| formula | symmetry | system | theory | remark | result | measured |
|---|---|---|---|---|---|---|
| AlKSe2 | #122 | at p = 4 GPa | evGW@r2SCAN | - | computed E_gap 4.89 eV | - |
| CuMnO2 | #2 | +2% [100] uniaxial strain, lateral dimensions fixed | HSE06 | - | net magnetization 0.00 Bohr magnetons per atom | - |
| Al7PSb6 | #119 | +1% [100] uniaxial strain | HSE06 | - | computed minimum direct band gap 1.387 eV; E_strain 0.768 meV per atom; uniaxial stress (+ tensile, − compressive) 0.895 GPa | - |
| Ir2VAl | Fm-3m | on the lattice of Mn2VAl | r²SCAN | - | net magnetization 0.50 Bohr magnetons per atom | - |
| Nb2NiS4Se2 | #12 | shear strain of +2.4% between the [001] and [010] directions | HSE06+D3(BJ) | - | computed E_gap 0.00 eV | - |
| C6H21GaN3P | #9 | - | LDA | doubtful | orientationally averaged effective hole mass (harmonic average) 4.721 m_e | - |
| Br6HfTi | #162 | +3% (11-20) biaxial strain | rev-vdW-DF2 | - | cell volume per atom 30.4 Å3/atom | - |
| Au2Pt3Ti | #65 | - | HSE06 | - | computed E_gap 0.00 eV | - |
| CoLiSiZr | #216 | in the LiZrIrSi lattice | PBEsol | - | elastic stiffness constant C44 59.08 GPa; maximum site-projected spin moment 0.000 Bohr magnetons; ν_VRH 0.236; v_L (polycrystal) 5.583 km/s; transverse acoustic velocity v_T in polycrystalline form 3.280 km/s; Debye temperature from elastic wave velocities 443.2 K | - |
| AuF6P | #15 | - | HSE06 | doubtful | orientationally averaged effective hole mass (harmonic average) 5.848 m_e | - |
| HfS4Sn | #164 | - | HSE06+D3(BJ) | - | computed E_gap 1.96 eV | - |
| Al5InPSb5 | #156 | - | revPBE0 | - | cell volume per atom 28.9 Å3/atom | - |
| InSb4Se7 | #164 | - | PET-OMat-S (machine-learned potential) | doubtful: it includes the strain energy of another functional's geometry | ΔH_f -0.29 eV atom⁻¹ | - |
| H2O6P2Zr | #164 | -0.8% (0001) biaxial strain | HSE06+D3 | - | cell volume per atom 12.8 Å3/atom | unstrained H2O6P2Zr (P-3m1): volume 12.89 Å³/atom (diffraction) |
| S2SeTe2Zn5 | #8 | - | HSE06 | - | ⟨d_NN⟩ (Zn site, 4-fold coordination) 2.502 Å | - |
| rock salt PSc | - | - | HSE12s | - | D(E) averaged from about 0.2 eV below to about 0.2 eV above E_F 0.077 states/eV per atom | - |
| C6H6N2O4S | #9 | shear strain of +2.25% between the [001] and [010] directions | revM06 | - | computed minimum direct band gap 5.717 eV | - |
| BaMoS3 | #221 | - | PBEsol | - | cell volume per atom 21.4 Å3/atom | - |
| Mo8NbW2 | #12 | -1.6% (010) biaxial strain | PBEsol | - | computed E_gap 0.00 eV | - |
| AlB2-type B2Cr | - | +3% (0001) biaxial strain | vdW-DF-cx | - | D(E) averaged from about 0.2 eV below to about 0.2 eV above E_F 0.837 states/eV per atom; average v_F 2.803 10⁵ m/s; degree of spin polarisation around E_F 38.58 %; maximum site-projected spin moment 0.286 Bohr magnetons | unstrained B2Cr (hexagonal C32 (AlB2-type), P6/mmm): ordered moment 0.5 μB (single crystal, for Cr, neutron scattering) |
| Ag8Si | #139 | - | vdW-DF | doubtful: the k-mesh, or the interpolation on it, may be too coarse | D(E) averaged from about 0.2 eV below to about 0.2 eV above E_F 0.253 states/eV per atom | - |
| Ba2P2O5 | P4/mmm | - | r2SCAN-L | - | cell volume per atom 13.9 Å3/atom | - |
| C2H9N4O4Sb | #9 | - | HSE06+D3 | - | cell volume per atom 9.6 Å3/atom | - |
| GeMn16Pb | #12 | - | PBEsol | - | computed E_gap 0.00 eV | - |